Calculated properties

DFT (PBEsol) predicts that CdPb4Se5 [I4/mmm] has a lowest zone-center optical phonon frequency (negative if imaginary) of -43.45 cm-1. OFR2 predicts that NaInS2 [I-42d] (remark: doubtful: it includes the strain energy of another functional's geometry) has an enthalpy of formation of -0.98 eV per atom. hybrid DFT (HSE06) gives C6Cl4Se6Ru2 [C2/m] (under 2 GPa) a m_e* of 0.75 m_e. BEEF-vdW gives V3NiS6 [R-3] (remark: doubtful: it includes the strain energy of another functional's geometry) an enthalpy of formation of -0.81 eV per atom. When Ti2N (P42/mnm) is measured, the volume is 12.37 Å³/atom (diffraction). GFN1-xTB (tight binding) gives anti-rutile dititanium nitride a volume per atom of 12.3 Å³ per atom. Experimentally, NiGe (Pnma) has a volume of 13.40 Å³/atom (diffraction). hybrid DFT (HSE06) predicts that nickel monogermanide (NiGe) [C2/m] has a volume per atom of 13.2 Å³ per atom. DFT (r2SCAN) gives dysprosium oxide fluoride (DyOF) [R-3m] an electronic DOS in a window of about ±0.2 eV centered on the Fermi energy of 1.803 states/eV per atom, a spin polarization near the Fermi level of -100 % and a highest spin moment of any atom of 4.910 Bohr magnetons. hybrid DFT (HSE06) gives ytterbium(II) selenide (YbSe) [Pm-3m] (remark: without LO-TO splitting) an ω_max(Γ) of 68 cm-1. DFT (r2SCAN) gives Li5SbO5 [C2/m] a directionally averaged hole effective mass (harmonic mean) of 1.380 m_e. WC gives CsKAu2Cl8 [C2] a calculated min. direct gap of 1.920 eV. BLYP+D3(BJ) predicts that K2NaP [P63/mmc] has a bulk modulus of 22 GPa. revTPSS gives Zr2WTi2C5 [R3m] (+2% strain along the [0001] axis, no transverse cell relaxation) an electronic DOS in a window of about ±0.2 eV centered on the Fermi energy of 0.239 states/eV per atom. hybrid DFT (HSE06) predicts that CaBi2O6 [P-31m] (ε_biax = -0.5% in the (10-10) plane) has a m_e* of 0.37 m_e. DFT (PBEsol) gives La2NOCl [P3m1] a modulus of rigidity (Hill average) of 33.28 GPa, an aggregate Young's modulus Y (VRH) of 86.57 GPa, an elastic stiffness c11 of 139.0 GPa, an elastic stiffness c12 of 79.96 GPa and an elastic stiffness c13 of 40.61 GPa. WC predicts that In6MoO12 [R-3] (remark: doubtful: it includes the strain energy of another functional's geometry) has an enthalpy of formation of -1.72 eV per atom. MACE-MPA-0+D3(BJ) (machine-learned potential) gives SrNiSeO6 [P312] a bulk modulus of 111 GPa. DFT (r2SCAN) gives Zn6Hg2S6TeSe [Imm2] (ε_biax = +1.6% in the (001) plane) a calculated min. direct gap of 1.066 eV. In the lab, LaNi5 (P6/mmm) shows a formation enthalpy of -157.8 kJ/mol, or -0.2726 eV/atom (298 K, direct reaction calorimetry). DFT (PBEsol) gives CaCu5-type LaNi5 [P6/mmm] an enthalpy of formation of -0.27 eV per atom. DFT (PBEsol) gives Cr2NiCu [P4/mmm] (on the lattice of Cr2PtCu) a calculated E_g of 0.00 eV. DFT (PBEsol) predicts that ordered Sn0.25Ge0.75O2 [C2/m] (+2% strain applied along the [100] axis) has a m_e* of 0.21 m_e. r2SCAN+D3(BJ) predicts that 1T-zirconium(IV) telluride [P-3m1] (+1% strain applied along the [11-20] axis) has a volume per atom of 30.9 Å³ per atom. hybrid DFT (HSE06) predicts that Hf4Zn2Sn5 [P2/m] has a volume per atom of 21.3 Å³ per atom. DFT (PBEsol) predicts that ordered Hf0.5Ti0.5O2 [P-421m] has a volume per atom of 11.3 Å³ per atom. DFT (PBEsol) gives CsNaPo [P4/nmm] a static k value of 9.2. Experiment gives CO2 (solid, Pa-3) a Young's modulus of 13.12 GPa (80 K). rVV10 gives CO2 [P42/mnm] a modulus of rigidity (Hill average) of 4.57 GPa, an aggregate Young's modulus Y (VRH) of 11.89 GPa, an elastic stiffness c11 of 11.29 GPa, an elastic stiffness c12 of 8.65 GPa and an elastic stiffness c13 of 8.89 GPa. DFT (PBEsol) predicts that NbVF6 [I4/mmm] (ε_biax = -1% in the (110) plane) has a strain component in the direction normal to (110) of 0.145 %. r2SCAN0 gives Fr2HfCl6 [P-3m1] a calculated min. direct gap of 6.698 eV. HSE03 predicts that Ir2Ga5 [C2/c] (-3% strain along the [010] axis, no transverse cell relaxation) has an electronic DOS in a window of about ±0.4 eV centered on the Fermi energy of 0.147 states/eV per atom, an energy difference ΔE with respect to the unstrained lattice of 11.03 meV atom⁻¹ and an axial stress under uniaxial loading (tensile positive) of -7.465 GPa. DFT (PBEsol) predicts that ZnAuSb [P63mc] (ε_biax = -1.5% in the (0001) plane) (remark: doubtful) has an energy difference ΔE with respect to the unstrained lattice of 1.779 meV atom⁻¹. hybrid DFT (HSE06) gives FeB-type titanium monosilicide a volume per atom of 14.6 Å³ per atom. HISS predicts that MnRu5Sn6 [C2/m] has a magnetic moment per atom of 0.64 μ_B/atom. PET-OMat-S (machine-learned potential) gives LuCu2Si [Cmcm] (ε_biax = +1% in the (100) plane) a volume per atom of 15.8 Å³ per atom.